First-principles data

HSE predicts that W2Ti2GeSi7 (space group P4mm) has a cell volume per atom of 13.8 Å³/atom. vdW-DF2 predicts that Li2SnF6 (space group P-31m) has a cell volume per atom of 11.3 Å³/atom. GGA-PBEsol predicts that BaSrSc2S6 (space group Cm) has a cell volume per atom of 24.6 Å³/atom. GGA-PBEsol gives InAl2BSb4 (space group P3m1) a cell volume per atom of 27.5 Å³/atom. r²SCAN gives HgZn3S4 (space group Cm) (at 0.5 GPa) a cell volume per atom of 20.9 Å³/atom. GGA-PBEsol predicts that MoO3 (space group P63) has a cell volume per atom of 12.1 Å³/atom. Measurements on MoO3 (Pnma) find a volume of 12.68 Å³/atom (diffraction). MACE-MPA-0+D3(BJ) (machine-learned potential) predicts that Sb4Se3 (space group R-3m) has a cell volume per atom of 27.2 Å³/atom. r²SCAN gives HgCd3S2Te2 (space group P3m1) a cell volume per atom of 30.2 Å³/atom. LDA predicts that LaYGaSi (space group F-43m) has a cell volume per atom of 22.8 Å³/atom. HSE predicts that Au2ZnGeTe4 (space group I-42m) has a cell volume per atom of 30.1 Å³/atom. LDA gives Y2ScZn (space group P4mm) a cell volume per atom of 23.5 Å³/atom. rVV10 predicts that tin disulfide (SnS2) (space group P21) has a cell volume per atom of 29.1 Å³/atom. LDA predicts that InAl5N4As2 (space group R3) (+1.6% biaxial strain in the (0001) plane) has a cell volume per atom of 15.7 Å³/atom. rMS-RPBEl gives Ag2Al2SeS3 (space group C2) a cell volume per atom of 22.5 Å³/atom. optB88-vdW predicts that BaAg2TiF8 (space group P2/m) (at 4 GPa) has a cell volume per atom of 14.7 Å³/atom. GGA-PBEsol predicts that BeMg2ZnS4 (space group P-42m) has a cell volume per atom of 19.4 Å³/atom.